| compound | space group | case | functional | volume [A^3/atom] | measured |
|---|---|---|---|---|---|
| CdHgSTe | Pmm2 | +0.5% biaxial strain in the (001) plane | DFT (PBE) | 31 | - |
| GaAl2BAs4 | Cm | +2.4% uniaxial strain along [100] | DFT-LDA | 20 | - |
| CaCdF$_{2}$I$_{2}$ | R$\bar{3}$m | - | DFT (PBE) | 36 | - |
| YAg | Pm$\bar{3}$m | - | WC | 23 | volume 23.70 Å³/atom (diffraction) |
| Mn$_{3}$GaN | Pm$\bar{3}$m | no spin | DFT (PBE) | 11 | Mn3GaN (Pm-3m): volume 11.85 Å³/atom (diffraction) |
| CoAl | P$\bar{6}$m2 | - | DFT (r2SCAN) | 12 | - |
| Mg$_{5}$Al | P2/m | - | PET-OMat-S (machine-learned potential) | 22 | - |
| D022 TaPd$_{3}$ | I4/mmm | - | MACE-MPA-0 (machine-learned potential) | 16 | volume 15.01 Å³/atom (diffraction) |
| LaH3 | Fm-3m | -1% uniaxial strain along [110] | DFT (PBE) | 11 | - |
| InGaAsSb | Pmm2 | -2.4% biaxial strain in the (001) plane | PET-MAD-S 1.6 (machine-learned potential) | 28 | - |
| ZrTa$_{3}$Nb$_{4}$N$_{8}$ | P3m1 | at 3 GPa | MACE-MPA-0 (machine-learned potential) | 11 | - |
| Al$_{2}$AsSb | P$\bar{4}$m2 | - | PBE+D4 | 26 | - |